DFT results

trigonal ScHf2N3 (P-3m1, No. 164); PBEsol; volume 11.3 A^3/atom
V2SSe3 (Pmn21), -1.5% biaxial strain in the (001) plane; rev-vdW-DF2; volume 18.8 A^3/atom
TaTiCo3Cu (R3m), +1.6% uniaxial strain along [0001]; HISS+SOC; volume 12.4 A^3/atom
C16H4Cl4N4 (P-1); r²SCAN+D3(BJ); volume 12.5 A^3/atom [measured: volume 12.89 Å³/atom (296 K, diffraction)]